First-principles data

formula	space group	system	method	remark	workfunction [eV]	expt.
orthorhombic TiHfN (010)	Cmmm	3.7 Å film	r²SCAN+rVV10	-	3.82	-
monoclinic PtCoSi2 (001)	P21	4.7 Å film	PBEsol	-	4.98	-
Ta4InTe4Se4	F-43m	(001) surface, 16.5 Å film	PBEsol	-	4.65	-
tetragonal AuNa2 (101)	I4/mcm	4.4 Å film	PBEsol	-	2.82	-
3R-niobium(IV) sulfide	-	free-standing 2D crystal, 1 layer	PBE+D3(BJ)	-	6.04	-
Sn3Ge3H2	-	free-standing 2D crystal, with Br for the outermost H	PBE	-	5.32	-
NiCu2	-	(010) film, about 11 Å thick, with Ag for the outermost Cu	LDA	-	5.08	-
Heusler SnNi2Li (110)	-	8.5 Å film	PBE	-	4.19	-
hexagonal AgCd (11-20)	P-6m2	6.0 Å film	PBE+D3	-	4.09	-
tetragonal SnSb (tin antimonide)	P4/mmm	(100) face, 9.3 Å film	PW91	-	4.11	-
hexagonal CrSe (chromium monoselenide)	P63/mmc	(11-20) face, 5.5 Å film	PBE	not the ground state	4.12	-
graphite (C)	P63/mmc	sheet, 1 layer	vdW-DF-cx	doubtful	4.52	C (graphene, P63/mmc): work function = 4.6 eV (monolayer)
BaPd2SbBi	Pmm2	(010) surface, 12.2 Å film	PBEsol	-	3.51	-
rhombohedral Hf2CH (11-20)	R-3m	8.2 Å film	PBEsol	-	3.42	-
tetragonal TlCu2Se2 (101)	I4/mmm	11.0 Å film	PBEsol	-	5.21	-
TiN (titanium(III) nitride)	-	(001) face, 16.8 Å film	PBE	-	2.86	TiN (Fm-3m): work function = 4.7 eV
MoSe2	-	Nb substituting for Mo in a sheet, 8.33% Nb	PBE	doubtful: the k-mesh, or the interpolation on it, may be too coarse	5.38	-
cubic strontium disilicide (001)	-	6.5 Å film	r²SCAN	-	3.40	-
tetragonal barium iron arsenide (101)	I4/mmm	11.2 Å film	PBE	doubtful	4.12	BaFe2As2 (122-type iron arsenide, I4/mmm): work function = 1.8 eV ((001) face, photoemission spectroscopy)
FeB-type titanium monosilicide (010)	-	5.4 Å film	PBE	-	4.04	-
monoclinic Co3Pt2PdO6 (010)	C2/m	8.4 Å film	PBEsol	-	4.63	-
tetragonal SnNi2LaSi (100)	I4mm	4.3 Å film	r²SCAN	-	3.70	-
orthorhombic NiIrGeSi (100)	Pmn21	5.3 Å film	WC	-	4.79	-
monoclinic MnMoO4 (manganese(II) molybdate)	P2/c	(001) face, 7.1 Å film	LDA	not the ground state	5.21	-
tetragonal Al3AgLa (100)	I4mm	8.7 Å film	r²SCAN+SOC	-	4.01	-
AlCu	-	(11-20) film, about 8 Å thick ({110} on the underlying cubic axes)	PBE	-	4.45	-
AuGa2	-	(111) film, about 14 Å thick, with In for the outermost Ga	PBEsol	-	3.90	-
rhombohedral ZnCu (11-20)	R-3m	3.9 Å film	PBE+D3	-	4.02	-
orthorhombic NiPtSi2 (010)	Pmc21	5.9 Å film	r²SCAN	-	4.77	-
orthorhombic PbZr2Si (100)	Pmn21	4.0 Å film	PBE	doubtful	3.93	-
NiSi	-	(001) film, about 14 Å thick, with Pd for the outermost Ni	r²SCAN	-	4.67	-
orthorhombic MoW2Si6 (001)	C222	6.6 Å film	PW91	-	4.34	-